{"compound": "CaMg3Rh4N4", "space_group": "I-42m", "method": "AM05", "DOS within ~0.4 eV of E_F [states/eV per atom]": 0.390, "E_mix (ref. CaRhN and MgRhN, both P42/mmc) [meV atom⁻¹]": -0.351}
{"compound": "Ca8N2Sb2TeSe", "space_group": "Amm2", "method": "HSE06 hybrid DFT", "ρ_calc [g cm⁻³]": 3.721, "⟨d_NN⟩ [Å]": 2.629, "a [Å]": 6.730, "lattice constant b [Å]": 6.718, "lattice constant c [Å]": 15.77, "average distance from the Sb site to its 9 nearest neighbors [Å]": 3.303}
{"compound": "BaZnO2 (barium zincate)", "space_group": "P3_121", "method": "BEEF-vdW", "volume [Å³/atom]": 17.6, "experimental value": "volume = 16.84 Å³/atom (diffraction)"}
{"compound": "SrCuSi", "space_group": "P6_3/mmc", "method": "r²SCAN+SOC", "volume [Å³/atom]": 22.6}
{"compound": "Mg2SnGeN4", "space_group": "Pmn21", "method": "DFT-LDA", "ΔE_f [eV atom⁻¹]": -0.75}
{"compound": "PbRuTeO6", "space_group": "P312", "system": "+2% biaxial strain in the (0001) plane, other dimensions held", "method": "DFT-LDA", "magnetization M [μ_B/atom]": 0.22}
{"compound": "BaHfP2O8", "space_group": "C2/m", "method": "DFT (PBEsol)", "min. optical phonon freq. at Γ (imag. as negative) [cm-1]": 27.91}
{"compound": "SrCuSbF", "space_group": "P4/nmm", "method": "MS-PBEl", "volume [Å³/atom]": 21.1}